Crystal; Space group; Theory; Result; measured
double perovskite MoNiBa2O6; -; AM05; largest local spin magnetic moment μ_spin 1.562 μ_B; ordered moment = 2.04 μB (for Ni, by neutron diffraction, on a powder)
MgLa2N2; I4/mmm; PBEsol; "electronic DOS in a window of about ±0.2 eV centered on the Fermi energy 0.383 states/eV per atom; shear modulus (VRH average) 56.79 GPa; Hill-averaged Young's modulus 141.5 GPa; elastic stiffness c11 167.1 GPa; elastic stiffness c12 72.87 GPa; elastic stiffness c13 57.33 GPa"; -